- tetragonal MoWFe2Ga4Ge4 [#121]: MACE-MPA-0 (machine-learned potential) volume 16 Å³ per atom
- orthorhombic Pd3Ag3Sn2 intermetallic [#25], -2.4% biaxial strain in the (100) plane: rSCAN volume 17 Å³ per atom
- Na3LiZn2S4 [Imm2], +2.4% uniaxial strain along [100]: PBE volume 21 Å³ per atom
- orthorhombic lead zirconium tin oxide Pb2ZrSnO6 [#25]: PBE volume 15 Å³ per atom
- BaSi6N8 [Imm2]: PBEsol+D3(BJ) volume 12 Å³ per atom
- monoclinic ZrSi5N8 [#6]: PET-OMAD-S+D3(BJ) (machine-learned potential) volume 11 Å³ per atom
- tetragonal W2TeO9 [#123]: LAK volume 14 Å³ per atom
- defect chalcopyrite CdGa2Se4 [I-4], +2% biaxial strain in the (110) plane: PBEsol volume 26 Å³ per atom [observed: unstrained CdGa2Se4 (I-4): volume = 25.28 Å³/atom (diffraction)]
- monoclinic MoSeTe [#6], +0.8% biaxial strain in the (001) plane: rev-vdW-DF2 volume 23 Å³ per atom
- BaIn4Si3 [P4/mmm]: PET-MAD-S 1.6 (machine-learned potential) (remark: doubtful: it relaxed to a cell whose proportions differ from the given one's by over 8%) volume 26 Å³ per atom
- tetragonal TiMoIr3Co3 intermetallic [#115], +1% biaxial strain in the (001) plane: PBEsol volume 13 Å³ per atom
- orthorhombic lead hafnium niobium oxide Pb2HfNbO6 [#25]: PBEsol volume 14 Å³ per atom
- cubic LaPbAlTiO6 [#216]: PBE volume 12 Å³ per atom
- BiTaS2Se2 [Cm], -3% uniaxial strain along [010]: PBE+D3(BJ) volume 24 Å³ per atom
- rhombohedral mercury cadmium telluride HgCdTe2 [#166]: PET-MAD-S 1.6 (machine-learned potential) volume 28 Å³ per atom
- monoclinic KH2PO3S [#8]: PBEsol volume 14 Å³ per atom [observed: volume = 14.40 Å³/atom (293 K, diffraction)]
- orthorhombic gold selenide AuSe2 [#58]: PET-OMat-S (machine-learned potential) volume 27 Å³ per atom
- Al4As3Sb [R3m], at 2 GPa: PBE volume 24 Å³ per atom
- tetragonal tin hafnium zirconium oxide Sn2HfZrO6 [#123]: SevenNet-l3i5 (machine-learned potential) volume 15 Å³ per atom
- CsCl-type TiRu: r2SCAN volume 14 Å³ per atom [observed: volume = 14.42 Å³/atom (diffraction)]
- rhombohedral Hf6NbC4N3 [#160], -1% biaxial strain in the (11-20) plane: PET-OMAD-S (machine-learned potential) volume 12 Å³ per atom
- wurtzite silicon carbide, -0.8% biaxial strain in the (10-10) plane: GFN1-xTB (tight binding) volume 11 Å³ per atom [observed: unstrained SiC (P63mc): volume = 10.34 Å³/atom (diffraction)]
- monoclinic strontium chromium oxide SrCr3O6 [#12]: PBE+U volume 11 Å³ per atom
- hexagonal NbP (niobium phosphide) [#187], +1.5% biaxial strain in the (0001) plane: PET-OMAD-S (machine-learned potential) volume 16 Å³ per atom
- Hf2TiO6 [P-3m1]: AM05 volume 10 Å³ per atom
- ZrVSi4 [P2/c]: SevenNet-0 (machine-learned potential) volume 15 Å³ per atom
- monoclinic ruthenium iridium oxide RuIrO4 [#14]: r2SCAN volume 10 Å³ per atom
- rhombohedral Hg2Zn5S6Se [#160]: Stillinger-Weber (force field) volume 22 Å³ per atom
- cubic cobalt lanthanum boride Co3LaB [#221]: LDA volume 12 Å³ per atom
- Na2AgSbBr6 [Fm-3m]: r2SCAN volume 34 Å³ per atom
- orthorhombic Co3Pd intermetallic [#25]: PET-OMat-S (machine-learned potential) volume 12 Å³ per atom
- tetragonal LaCuOSe (lanthanum copper oxyselenide) [#129], +1% uniaxial strain along [100]: PBEsol volume 17 Å³ per atom [observed: unstrained LaCuOSe (P4/nmm): volume = 18.19 Å³/atom (diffraction)]